According to PBE+D3(BJ), WS₂ (P6₃/mmc, No. 194) (biaxially strained by +2% in the (0001) plane) has a relative change in the (0001) interplanar spacing of -0.630 %. According to AM05, TaBiSr₂O₆ (R3̄, No. 148) has a calculated minimum direct energy gap of 2.409 eV. According to SevenNet-0 (machine-learned potential), ordered Zr₂In₀.₅Al₀.₅C (P6̄m2, No. 187) has a lowest q = 0 optical phonon frequency ν_opt (minus sign if imaginary) of 47.01 cm-1. According to PBE+D4, 2H-InSe (P6₃/mmc, No. 194) (P = 2 GPa) has an elastic stiffness constant C33 of 70.90 GPa and an elastic stiffness constant C44 of 12.96 GPa. According to PBEsol, L10 FeNi (P4/mmm, No. 123) (biaxially strained by +0.75% in the (001) plane) has a lattice parameter a of 2.502 Å, a lattice parameter c of 3.504 Å, a mass density of 8.672 g/cm^3, an average nearest-neighbour interatomic distance of 2.490 Å, a shortest Ni–neighbor distance in the first coordination shell of 2.490 Å and a maximum distance from Ni to its first-shell neighbors of 2.502 Å. In experiments on unstrained FeNi (tetrataenite, P4/mmm), a = 2.533, c = 3.582 Å (X-ray diffraction) and the density is 8.28 g/cm³. At the PBEsol level, PtS (P42/mmc) shows a mean atomic volume of 18.3 Å^3/atom. Experimentally, it has a volume of 18.36 Å³/atom (diffraction). According to PBEsol, ordered Ca₀.₅Sr₀.₅ZrO₃ (P4/mmm, No. 123) has a lattice parameter a of 4.117 Å, a lattice parameter c of 8.233 Å, a mass density of 4.832 g/cm^3 and an average nearest-neighbour interatomic distance of 2.224 Å. At the vdW-DF-cx level, SnPbLi₂ (P4/mmm, No. 123) (-3% strain applied along the [110] axis) (remark: doubtful: the k-mesh, or the interpolation on it, may be too coarse) shows an electronic density of states near the Fermi level (within about 0.2 eV) of 0.383 states/eV per atom and an average v_F of 9.703 10⁵ m/s. At the HSE06@PBE level, ordered Zr₀.₅Hf₀.₅O₂ (P4̄m2, No. 115) (P = 3 GPa) shows a calculated band gap of 6.29 eV. At the rSCAN level, Cs3YBr6 (Fm-3m) shows a CBM effective mass of 0.40 m_e. According to rigid-ion Morse (force field), LiFeO2 (P63mc) (+1.5% biaxial strain in the (0001) plane) (remark: not the ground state) has a mean atomic volume of 8.8 Å^3/atom. At the PBE level, ordered Cd₀.₅Hg₀.₅S₀.₅Te₀.₂₅Se₀.₂₅ (Pm, No. 6) (+2.4% strain applied along the [001] axis) shows a calculated band gap of 0.00 eV. According to BLYP, InCo₂Zr₂ (P4/mbm, No. 127) has an electronic density of states near the Fermi level (within about 0.2 eV) of 0.925 states/eV per atom. According to PBE, Ti₂SnSrO₆ (Amm2, No. 38) has a CBM effective mass of 0.93 m_e. At the PBE level, wurtzite CdSe (P6₃mc, No. 186) shows a lowest q = 0 optical phonon frequency ν_opt (minus sign if imaginary) of 34.41 cm-1. At the PBE level, PbSb₂S₂Te₂ (R3̄m, No. 166) (remark: doubtful: the gap is so narrow that the bands may be crossed or inverted) shows a calculated minimum direct energy gap of 0.135 eV. At the MACE-MPA-0 (machine-learned potential) level, Ga3N2P (P63mc) (at 3 GPa) shows a mean atomic volume of 13.9 Å^3/atom. According to PBE+SOC, AlCuIr (C2/m, No. 12) (P = 8 GPa) has an electronic density of states near the Fermi level (within about 0.2 eV) of 0.508 states/eV per atom. At the PBEsol level, Ru₅CoLu₂B₄ (Cmmm, No. 65) (biaxially strained by +2% in the (010) plane) shows a maximum distance from Co to its first-shell neighbors of 2.119 Å and a relative change in the (010) interplanar spacing of -1.783 %. According to PBE, SnTiSr₂O₆ (Pmm2, No. 25) has a mass density of 5.517 g/cm^3, an average nearest-neighbour interatomic distance of 2.109 Å, a lattice parameter a of 4.032 Å, a unit-cell parameter b of 8.014 Å, a lattice parameter c of 4.079 Å and a Sr-site bond length averaged over the 12 nearest neighbours of 2.859 Å. At the HSE06@PBE level, ordered W₀.₅Mo₀.₅O₃ (P2₁, No. 4) (biaxially strained by -1% in the (001) plane) shows a calculated minimum direct energy gap of 3.205 eV. At the PBEsol level, Fe₃Si (Fm3̄m, No. 225) shows a mean atomic volume of 10.6 Å^3/atom. Experimentally, it has a volume of 11.34 Å³/atom (diffraction). According to HSE06, wurtzite CdTe (P6₃mc, No. 186) has a calculated band gap of 1.44 eV. Measurements on CdTe (P63mc) find a band gap of 1.47 eV (film, UV-Vis absorption). According to PET-OMAD-S (machine-learned potential), WTiO₅ (I4mm, No. 107) (P = 12 GPa) has a mean atomic volume of 15.7 Å^3/atom.